DFT results

1. Y<sub>5</sub>C [R-3m]: DFT (r2SCAN) D<sub>calc</sub> 4.457 g/cm³, mean nearest-neighbor separation 3.030 Å, a-axis length 3.600 Å, c 45.45 Å, mean separation ⟨d⟩ between carbon and its 6 closest neighbors 2.478 Å
2. RbCs<sub>2</sub>Cu<sub>3</sub>P<sub>2</sub> [R-3m]: hybrid DFT (HSE06) ΔE<sub>f</sub> -0.35 eV per atom
3. CaMgPN<sub>3</sub> [Cm], superlattice with 1/1 periodicity: LMBJ hole conductivity effective mass (directional harmonic mean) 3.323 m₀
4. NbVC2 [P4/mmm], 1 + 1 superlattice: MS2 density of states within about 0.4 eV of the Fermi energy 0.496 states/eV per atom
5. Ti<sub>3</sub>MoCu<sub>2</sub> [P4/mmm]: PET-OMat-S (machine-learned potential) polycrystalline shear modulus in the Voigt-Reuss-Hill approximation 38.42 GPa, Young's modulus (Voigt–Reuss–Hill average) 105.1 GPa, C<sub>11</sub> 182.6 GPa, C<sub>12</sub> 122.5 GPa, C<sub>13</sub> 107.2 GPa, C<sub>33</sub> 159.0 GPa
6. YLuH<sub>2</sub>ClI<sub>3</sub> [P3m1], superlattice with 1/1 periodicity: MGGAC CBM effective mass 1.10 m₀
7. LiTaFeSn [F-43m]: DFT (r2SCAN) volume 14.2 A^3/atom
8. GeSeS [P-4m2], superlattice with 2/2 periodicity: TASK hole conductivity effective mass (directional harmonic mean) 0.797 m₀, median of the optical transition energies 6.522 eV
9. Mn<sub>2</sub>FeIr<sub>2</sub>CoAlGa [Pmm2], superlattice with 1/1 periodicity: DFT (LDA) total magnetic moment per atom 0.88 μ_B/atom
10. zinc blende mercury(II) selenide [F-43m]: DFT (LDA) volume 28.0 A^3/atom; vs lab value: volume = 28.15 Å³/atom (diffraction)
11. Mo2RhNi [Pmmn]: DFT (PBEsol) ΔE<sub>f</sub> -0.13 eV per atom
12. Nb<sub>2</sub>Co [I4/mcm]: DFT (PBEsol) volume 15.1 A^3/atom
13. Sr<sub>2</sub>Y<sub>2</sub>CuAgSeSTe<sub>4</sub> [Cm], superlattice with 2/2 periodicity: DFT (r2SCAN) CBM effective mass 0.49 m₀
14. Sr<sub>2</sub>Mg<sub>4</sub>CuAu [C2/m], superlattice with 2/2 periodicity: DFT (r2SCAN) mean separation ⟨d⟩ between gold and its 9 closest neighbors 2.969 Å, mean separation ⟨d⟩ between copper and its 9 closest neighbors 2.950 Å
15. Hf<sub>2</sub>IrPdSi<sub>2</sub> [P2<sub>1</sub>/c], superlattice with 2/2 periodicity: DFT (PBEsol) density of states within about 0.4 eV of the Fermi energy 0.455 states/eV per atom
16. YScTa2Ir4Sb4 [P21], 2 + 2 superlattice: PBE0 calculated energy band gap 2.20 eV